First-principles data

With DFT-r2SCAN, we obtain for NiCu3Ag2 in P-3m1 a lowest Γ-point phonon frequency excluding acoustic modes (imaginary reported as negative) of 48.01 cm-1.
With TM, we obtain for CdHg2S5SeZn3 in Cm ((001) biaxial strain, ε = +3.6%) a calculated direct band gap of 0.504 eV.
With HISS, we obtain for IrNb2Ti3 in R-3m a calculated Eg of 0.00 eV.
With DFT-r2SCAN, we obtain for AgCu2Ru3 in P3m1 (with the lattice vectors of Ru3Ir2Ag) a magnetization M of 0.22 Bohr magnetons per atom.
With DFT-PBEsol, we obtain for BaGe3SiSr3 in Pmm2 a calculated Eg of 0.00 eV.
Calculations on As4Ga3In2Sb in Cm with DFT-HSE06 yield a calculated Eg of 0.61 eV.
With DFT-PBEsol, we obtain for C2NNbTi2 in P3m1 a lowest Γ-point phonon frequency excluding acoustic modes (imaginary reported as negative) of 140.0 cm-1, a phonon-limited basal-plane resistivity at 300 K of 25.18 micro-ohm cm, a c-axis ρe-ph at 300 K of 29.82 micro-ohm cm, an electron-phonon mass enhancement parameter λ of 0.675 and an electron MFP at 300 K of 3.972 nm.
With Stillinger-Weber (force field), we obtain for CdHg2STe3Zn in Amm2 ((001) biaxial strain, ε = -2.4%) a lowest Γ-point phonon frequency excluding acoustic modes (imaginary reported as negative) of 43.37 cm-1.
Calculations on Pd2ScZn2 in P-3m1 with PET-OMAD-S (machine-learned potential) (remark: doubtful: the cell is unstable against strain in DFT) yield an elastic stiffness constant C44 of 0.98 GPa and a Poisson's ratio (Voigt–Reuss–Hill average) of 0.433.
With SG4, we obtain for PbS6Sn5 in C2/m a lowest Γ-point phonon frequency excluding acoustic modes (imaginary reported as negative) of 40.90 cm-1.
With DFT-PBEsol, we obtain for BaMgPt4 in F-43m a ΔEf of -0.58 eV per atom.
Calculations on AlBGaInSb4 in I-4 with rev-vdW-DF2 yield a calculated direct band gap of 0.224 eV.
With Stillinger-Weber (force field), we obtain for Hg2SeTe2Zn in I-4m2 (remark: without LO-TO splitting) a maximum zone-center phonon frequency (no LO-TO splitting) of 262 cm-1.
With r²SCAN+SOC, we obtain for V3Ge2Sn in Imm2 (remark: doubtful) a DOS near EF (about ±0.2 eV) of 0.651 states/eV per atom, a maximum atom-resolved spin moment of 2.322 μ_B and a maximum absolute site-resolved orbital moment m_orb of 0.030 μ_B.
Calculations on anti-CdCl2-type diyttrium carbide ((0001) biaxial strain, ε = +0.8%) with HSE12s (remark: without LO-TO splitting) yield a maximum zone-center phonon frequency (no LO-TO splitting) of 395 cm-1.
Calculations on AgIn2PS2 in I-4m2 with DFT-PBEsol yield an atomic volume of 24.4 Å3/atom.
With PET-OMAD-S (machine-learned potential), we obtain for CaZnGa2Al in I-4m2 a K0 of 61 GPa.
With DFT (LDA), we obtain for N2NaTa in I-42d (remark: doubtful: it includes the strain energy of another functional's geometry) a ΔEf of -1.10 eV per atom.
With DFT-r2SCAN, we obtain for Ca4Se5Sn2Te in C2/m (remark: without LO-TO splitting) a maximum zone-center phonon frequency (no LO-TO splitting) of 245 cm-1.
Calculations on wolframite InTaO4 in P2/c (+2.25% shear strain between [100] and [010]) with DFT-PBEsol (remark: without LO-TO splitting) yield a maximum zone-center phonon frequency (no LO-TO splitting) of 802 cm-1. When unstrained InTaO4 (P2/c) is measured, the highest zone-centre phonon is 829 cm⁻¹ (powder, Raman scattering).
With DFT-HSE06, we obtain for AuCuHfPt in I-4m2 (remark: doubtful: it includes the strain energy of another functional's geometry) a ΔEf of -0.63 eV per atom.
Calculations on AlPS2TeSe in P1 (1 + 1 superlattice) with DFT-HSE06 yield a calculated Eg of 2.01 eV.
Calculations on Fe2MnPd in Cmmm with PBEsol+SOC (remark: not the ground state) yield a DOS near EF (about ±0.2 eV) of 1.470 states/eV per atom, a maximum atom-resolved spin moment of 2.671 μ_B and a maximum absolute site-resolved orbital moment m_orb of 0.056 μ_B.
Calculations on Mn6Bi3Se2S in C2/m with DFT-PBEsol (remark: not the ground state) yield an atomic volume of 18.6 Å3/atom.
Calculations on Cu3Au-type NiPt3 with DFT-r2SCAN (remark: without LO-TO splitting) yield a maximum zone-center phonon frequency (no LO-TO splitting) of 201 cm-1.
With DFT-HSE06, we obtain for scandium oxysulfide in C2/c a calculated Eg of 3.76 eV.
Calculations on Zr2TaVN4 in P3m1 with TPSS (remark: doubtful: the average over energy may be far from the value at the Fermi level itself, and can even change the other way) yield a DOS near EF (about ±0.2 eV) of 0.430 states/eV per atom.
Calculations on Si6W2Zr in C222 with DFT-r2SCAN (remark: doubtful) yield a bulk resistivity at room temperature of 61.4 micro-ohm cm.
Calculations on Mg3O4Zn in Pmmm (at 4 gigapascals) with r²SCAN+rVV10 yield an atomic volume of 9.1 Å3/atom.
With DFT-r2SCAN, we obtain for NbNi2TiZn2 in P-3m1 (at 10 gigapascals) an atomic volume of 12.7 Å3/atom.
Calculations on layered hexagonal MgMoN2 ((10-10) biaxial strain, ε = +3%) with r²SCAN+D3(BJ) (remark: without LO-TO splitting) yield a maximum zone-center phonon frequency (no LO-TO splitting) of 762 cm-1.
Calculations on CSc3Zn in P63/m with DFT (LDA) (remark: doubtful: it includes the strain energy of another functional's geometry) yield a ΔEf of -0.37 eV per atom.